DFT results

tetragonal Co3Ni2Si5 in P4/mmm, #123 was studied in r2SCAN, where its D(E) averaged from about 0.2 eV below to about 0.2 eV above EF equals 0.362 states/eV per atom, its electron spin polarization in an energy window around EF equals -41.53 % and its largest local magnetic moment (spin contribution) equals 0.907 μ_B. Within PBEsol, 15R-zinc sulfide in R3m, #160 (remark: without LO-TO splitting) is found to have a highest optical phonon frequency at Γ of 338 1/cm. As measured, ZnS (F-43m) has a highest zone-centre phonon of 277 cm⁻¹ (Raman scattering at room temperature). Within PBEsol, monoclinic LiAgHgSnS3Te in Cm, #8 is found to have a cell volume per atom of 25.3 A^3/atom. orthorhombic HfGe in Pnma, #62 was studied in r2SCAN, where its cell volume per atom equals 18.2 A^3/atom. hexagonal vanadium ditelluride in P6_3mc, #186 was studied in MS-B86bl, where its magnetic moment equals 0.44 Bohr magnetons per atom. Within HSE06, monoclinic Ga6AlN2P5 in Cm, #8 is found to have a calculated band gap Eg of 1.73 eV. Within HSE06, trigonal Hf6CN2 in P-31m, #162 ((10-10)-plane biaxial strain: -0.5%) is found to have a calculated band gap Eg of 0.00 eV. Within r²SCAN+rVV10, cubic silicon ditelluride in Pa-3, #205 is found to have a calculated band gap Eg of 0.00 eV. CrV2CN2 in I4/mmm was studied in PBEsol+SOC (remark: not the ground state), where its magnetic moment equals 0.19 Bohr magnetons per atom. Within MACE-MPA-0 (machine-learned potential), tetragonal FePd5Sb in P4/mmm, #123 ([110] axis strained uniaxially by -0.75%) is found to have a strain energy per atom of 0.395 meV/atom and a tension-positive uniaxial stress of -1.022 GPa. Within r²SCAN+D3(BJ), ZrTiSe4 in P2/m is found to have an average Ti-site bond length (6 nearest neighbors) of 2.575 Å. Within PBEsol, trigonal Cr2TaWN4 in P3m1, #156 is found to have a calculated band gap Eg of 0.00 eV. Within PBEsol+DMFT, rhombohedral Co6Al2BC in R-3m, #166 is found to have a maximum long-time d-shell magnetic moment in the paramagnetic phase of 0.277 μ_B, a largest unscreened (instantaneous) d-shell local moment of 1.437 μ_B and an effective mass enhancement of 1.716. cubic MoMg6 in Fm-3m, #225 was studied in PBEsol, where its Voigt-Reuss-Hill Poisson ratio ν_VRH equals 0.303, its polycrystalline P-wave velocity equals 5.640 km/s, its speed of sound (shear waves, polycrystal) equals 3.000 km/s and its Debye temperature (elastic) equals 357.6 K. Within LDA, B2 AgSc (remark: without LO-TO splitting) is found to have a highest optical phonon frequency at Γ of 172 1/cm. monoclinic strontium yttrium tantalate in P2_1/c, #14 (pressure: 8 GPa) was studied in r2SCAN, where its maximum first-shell bond length around strontium equals 2.873 Å and its volume change equals -4.674 %. Within r²SCAN+D3(BJ), monoclinic VPtSe2Te2 in Cm, #8 (uud state) is found to have a calculated band gap Eg of 0.00 eV. monoclinic AcLaTl2Te3Se in C2/m, #12 ((001)-plane biaxial strain: +0.5%) was studied in r2SCAN, where its electron effective mass m* equals 0.78 m₀. tetragonal CaPb2S3 in I4/mmm, #139 was studied in PBEsol, where its electron effective mass m* equals 0.25 m₀. Within r²SCAN+D3(BJ)-ATM, triclinic C8H8OS2 in P-1, #2 (remark: doubtful: the cell may not be fully relaxed) is found to have an electron effective mass m* of 4.58 m₀. Within AM05, Co2WSi3 in P-4m2 is found to have a ΔEf of -0.45 eV atom⁻¹. Within PBEsol, Mg4CdHgSe6 in P1 (remark: doubtful) is found to have a mh* (harmonic average over directions) of 0.376 m₀. tetragonal SrRhHgGa2 in P4/mmm, #123 was studied in r2SCAN, where its ΔEf equals -0.43 eV atom⁻¹. Within HSE06, tetragonal CaNi2Sb2 in P4/nmm, #129 (remark: doubtful: it includes the strain energy of another functional's geometry) is found to have a structural energy difference relative to the I4/mmm form of -9.79 meV/atom.